First-principles data

β-MoSi2 in P6222
functional: HSE06
theoretical band gap: 0.56 eV

Bi2O2Se in I4/mmm, No. 139, (100) slab, slab thickness = 7.7 Å
functional: LDA
theoretical band gap: 1.37 eV

GeSb2Se2Te2 in R3m, No. 160, freestanding sheet, number of layers: 2
functional: rev-vdW-DF2
remark: doubtful: the gap is so narrow that the bands may be crossed or inverted
theoretical band gap: 0.02 eV

4H-SnS2 in P63mc
functional: PBE
theoretical band gap: 0.98 eV
observed: band gap = 2.22 eV (4-layer polytype, optical absorption)

PbAs2O6 in P-31m, No. 162
functional: TPSS
theoretical band gap: 2.20 eV

ordered GaTe0.5Se0.5 in R3m, No. 160
functional: HSEsol
theoretical band gap: 0.90 eV
observed: GaTe0.5Se0.5 (alloy, monoclinic, C2/m): band gap = 1.8 eV (nanostructure, photoluminescence)

Sb2SSeTe in R3m, No. 160
functional: LDA
theoretical band gap: 0.55 eV

NaAuSe in P6_3/mmc, No. 194, (11-20) slab, slab thickness = 6.6 Å
functional: revPBE+D3
theoretical band gap: 1.52 eV

Na2ClF in P4/mmm, No. 123, (110) slab, slab thickness = 13.3 Å
functional: HSE06
theoretical band gap: 6.67 eV

ordered W0.5Mo0.5O3 in Pm, No. 6, freestanding sheet, thickness 1 layer
functional: HSE06@PBE
theoretical band gap: 2.75 eV

ordered In0.5Ga0.5S0.5Se0.5 in R3m, No. 160, freestanding sheet, number of layers: 3
functional: PBE0
theoretical band gap: 2.20 eV

SnO2 in P3_121, No. 152
functional: LDA
theoretical band gap: 1.95 eV
observed: SnO2 (rutile, P42/mnm): band gap = 3.8 eV (powder, UV-vis-NIR diffuse reflectance)